DFT results

AuCuO4 [Amm2, #38], under 2 GPa
functional: optB88-vdW
average DOS within approximately ±0.2 eV of the Fermi level: 0.621 states/eV per atom

La2MgO6V [R-3, #148]
functional: r2SCAN meta-GGA
maximum site-projected spin moment: 0.950 μB

GeN8Si2Sn3 [Pm, #6]
functional: SevenNet-0 (machine-learned potential)
average volume per atom: 14 Å³/atom

ordered Si0.5Ge2.5N4 [Pm, #6], -1.5% biaxial strain parallel to (001)
functional: r2SCAN meta-GGA
CBM effective mass: 0.30 m_e

iron (Fe) [Fm-3m, #225], +1.6% biaxial strain parallel to (001)
functional: GGA-PBEsol
remark: doubtful
average volume per atom: 10 Å³/atom
experiment: unstrained Fe (Im-3m): volume = 11.84 Å³/atom (diffraction)

ordered Ta0.5Nb0.5Mo3 [P4/mmm, #123]
functional: PET-OMat-S (machine-learned potential)
average volume per atom: 17 Å³/atom

La4LuO12Sc3 [P-1, #2], shear strain of +4.5% between the [010] and [100] directions
functional: GGA-PBEsol
computed band-gap energy: 3.8 eV

ordered Hf0.5Ti0.5Br4 [P2, #3]
functional: PBE+D3(BJ)
average volume per atom: 31 Å³/atom

I6Pb2Sn [P3m1, #156], +4.5% biaxial strain parallel to (0001)
functional: rev-vdW-DF2
average volume per atom: 44 Å³/atom

Mg2O6SiTi [Cm, #8], fixed Mg2SiGeO6 cell
functional: AM05
CBM effective mass: 1.69 m_e

LaGaO3 [Pm-3m]
functional: GGA-PBEsol
average volume per atom: 12 Å³/atom
experiment: LaGaO3 (Pnma): volume = 11.74 Å³/atom (diffraction)

ordered Sn0.375Ge0.375Si0.25 [P3m1, #156]
functional: r2SCAN+rVV10+SOC
computed band-gap energy: 0.0 eV

ordered WTe1.5S0.5, ultrathin sheet, ε_biax = -1.5% in plane
functional: GGA-PBEsol
mean nearest-neighbour (NN) spacing: 2.545 Å
thickness t measured between outermost atomic centres: 3.795 Å
shortest W–X distance (X in the first shell): 2.387 Å
distance from W to its farthest first-shell neighbor: 2.712 Å

Al2TaNbN4O2 [P1], -2.4% uniaxial strain along [100]
functional: PET-OMat-S (machine-learned potential)
average volume per atom: 16 Å³/atom

niobium diarsenide (NbAs2) [C2/m, #12], shear strain of +1.5% between the [010] and [100] directions
functional: DFT-LDA
elastic strain energy: 1.065 meV per atom
shearing stress (τ): 1.307 GPa

B2CoFe2Mn [Fmm2, #42]
functional: DFT-LDA
formation energy per atom: -0.4 eV per atom

KMgBi [P4/nmm]
functional: GW (G0W0@PBE)
computed band-gap energy: 0.7 eV
experiment: band gap = 0.02 eV (single crystal, 5.2 K, scanning tunnelling spectroscopy)

ordered AlAs0.25Sb0.75 [I-42m, #121]
functional: SCAN
CBM effective mass: 0.22 m_e

Cs2O12SrV4 [P4/mmm, #123]
functional: GLLB-SC
computed band-gap energy: 4.4 eV

STeW [R3m, #160], under 1 GPa
functional: PBE+D3(BJ)
lowest zone-centre optic mode frequency (negative when imaginary): 153.9 cm-1
direction-averaged optical dielectric constant: 15.38
directionally averaged long-wavelength refractive index: 3.921

Ge2S5SbSc [P3m1, #156]
functional: rev-vdW-DF2
average volume per atom: 21 Å³/atom

CsCl-type AgMg
functional: GGA-PBE
average DOS within approximately ±0.2 eV of the Fermi level: 0.294 states/eV per atom
⟨v_F⟩: 12.80 10⁵ m/s
Drude plasma energy ħω_p averaged over directions: 8.413 eV
bulk resistivity × MFP, directional mean: 9.272 10⁻¹⁶ Ω m²

AlGaPSb [Pmm2, #25]
functional: GGA-PBE
average volume per atom: 26 Å³/atom

Y2ScInN4 [P2/m]
functional: r2SCAN meta-GGA
CBM effective mass: 0.32 m_e